First-principles data

Formula; Symmetry; Case; Theory; Remark; Result; expt.
Pd; Fm-3m, #225; at p = 2 GPa; rSCAN; -; "N(E) within ~0.2 eV of E_F 1.994 states/eV per atom; average Fermi velocity 3.025 10⁵ m/s"; -
C; R-3m; -2.4% biaxial strain in the (0001) plane; rev-vdW-DF2; -; mean atomic volume 8 A^3/atom; unstrained C (Fd-3m): volume = 5.67 Å³/atom (303 K, diffraction)
fluorite-type CoSi2; Fm-3m, #225; -; GGA-PBEsol; -; room-temperature resistivity 9 micro-ohm cm; resistivity = 15 μΩ cm (fluorite, 298 K, approximate)
Al2Ge; I4/mcm, #140; -; MACE-MPA-0 (machine-learned potential); -; formation energy per atom 0.1 eV/atom; -
Al3PSb2; I-4m2, #119; -; GGA-PBEsol; -; "lowest ω_opt(Γ) (< 0 if imaginary) 58.01 cm⁻¹; lattice thermal conductivity at 300 K, averaged over x, y and z 22.72 W/m·K; phonon thermal conductivity κ_ph in the plane normal to c at 300 K 25.80 W/m·K; isotopically pure lattice thermal conductivity κ_pure at 300 K, averaged over x, y and z 23.05 W/m·K"; -
ZrTi2C3; Immm, #71; -; GGA-PBEsol; -; "N(E) within ~0.2 eV of E_F 0.154 states/eV per atom; modulus of rigidity (Hill average) 172.1 GPa; isotropic Young's modulus in the Voigt–Reuss–Hill (VRH) scheme 419.9 GPa; Poisson's ratio from the Hill-averaged bulk and shear moduli 0.220; v_L (polycrystal) 9.206 km/s; aggregate shear-wave velocity V_S 5.513 km/s"; -
RhAl3; Pm-3m; -; GGA-PBEsol; -; mean atomic volume 14 A^3/atom; -
zincblende GaP; -; -; RPBE+D3+SOC; -; m_e* 0.31 mₑ; electron mass = 0.25 m_e (n-type, cyclotron mass, B along [100], pulsed-field cyclotron resonance)
GaScAl2N4; R-3m, #166; -; GGA-PBEsol; -; mean atomic volume 9 A^3/atom; -
SiO2; I4_1/amd, #141; -; revPBE+D3(BJ); -; relative energy (rutile phase = 0) 82.41 meV per atom; -
AlBAs2; P3m1; -; GGA-PBE; doubtful: the gap is so narrow that the bands may be inverted; m_e* 0.11 mₑ; -
A15 V3Au; -; -; vdW-DF-C09; -; N(E) within ~0.2 eV of E_F 1.779 states/eV per atom; -
CuAu-ordered InGaP2; P-4m2; -2% biaxial strain in the (001) plane; MACE-MPA-0 (machine-learned potential); -; mean atomic volume 23 A^3/atom; -
NbGa3; I4/mmm, #139; -; GGA-PBEsol; -; "N(E) within ~0.2 eV of E_F 0.159 states/eV per atom; average Fermi velocity 3.501 10⁵ m/s; modulus of rigidity (Hill average) 97.86 GPa; isotropic Young's modulus in the Voigt–Reuss–Hill (VRH) scheme 237.6 GPa; elastic tensor component C11 261.8 GPa; elastic tensor component C12 108.3 GPa"; -
half-Heusler LiAlGe; -; -; GGA-PBEsol; -; mean atomic volume 18 A^3/atom; volume = 17.81 Å³/atom (293 K, diffraction)
cubic BAs; F-43m; -1.2% biaxial strain in the (001) plane; PET-OMat-S (machine-learned potential); -; mean atomic volume 14 A^3/atom; unstrained BAs (F-43m): volume = 13.63 Å³/atom (diffraction)